DFT results

With PBE+D3(BJ), we obtain for a freestanding sheet of WNbS4 (Cm) (2-layer) a cleavage energy of 0.61 J/m². Calculations on the (010) surface of Ge2STe (Cm) (8.1 Å film) with PET-OMat-S (machine-learned potential) yield a surface energy of 0.21 J/m². Calculations on a (10-10) film of MnZnTe2 (about 11 Å thick) with PW91 yield a magnetic moment of 1.19 μB per atom. Calculations on manganese on the copper site (site 1 of 4) in Cu9NiPt2 (P4/mmm) (x_Mn = 11.1%) with DFT (LDA) yield a lattice constant a of 3.614 Å, a lattice constant c of 10.68 Å, a mean distance from the doped site to its 12 nearest neighbours of 2.537 Å and a change in volume per atom of 1.063 %. Calculations on a neutral Sn vacancy in SnReS4 (P-6m2) (24-atom cell) with r2SCAN+rVV10 yield a density of states within about 0.4 eV of the Fermi level of 0.509 states/eV per atom. Calculations on oxygen on the nitrogen site in MoZrN2 (P-6m2) (1/18 substitution) with DFT-PBEsol yield a substitution energy of -1.20 eV. Calculations on Sc5YN6 (P-3m1) with PET-MAD-S 1.6 (machine-learned potential) yield a bulk modulus of 184 GPa. With EAM (force field), we obtain for the (100) surface of W2Mo3 (C2/m) (12.9 Å film) a surface energy of 2.54 J/m². As measured, PbSbO2Cl (Cmcm) has a volume of 18.69 Å³/atom (diffraction). Calculations on PbSbO2Cl (Cmcm) with DFT-PBE yield a volume of 19.7 Å³ per atom. With MACE-MPA-0 (machine-learned potential), we obtain for HfTi3O8 (I-42m) a volume of 10.6 Å³ per atom. With DFT-PBEsol, we obtain for a (11-20)-oriented MnCrTe2 surface (R3m) (slab thickness = 4.4 Å) a work function of 4.65 eV. With DFT-r2SCAN, we obtain for Sn2GePb (P3m1) a volume of 33.6 Å³ per atom. With vdW-DF, we obtain for phosphorus on the nitrogen site in ordered Hf0.5Zr0.5N (P-6m2) (1/18 substitution) (remark: doubtful: it includes the strain energy of another functional's geometry) a substitution energy of 3.53 eV. With SCAN, we obtain for the neutral tantalum vacancy in ordered Ta0.5Nb0.5P (Imm2) (36-atom cell, chemical potentials of the pure elements) (remark: doubtful: it includes the strain energy of another functional's geometry) a formation energy of 4.45 eV. With r2SCAN+rVV10, we obtain for scandium on the hafnium site (3-fold site) in ordered HfSSe0.5Te0.5 (P3m1) (x_Sc = 12.5%) (remark: doubtful: the average over energy may be far from the value at the Fermi level itself, and can even change the other way) a density of states within about 0.4 eV of the Fermi level of 0.102 states/eV per atom. With DFT-PBEsol, we obtain for the (010) surface of Sc2GaN3 (Immm) (6.7 Å film) an electron affinity of 3.20 eV.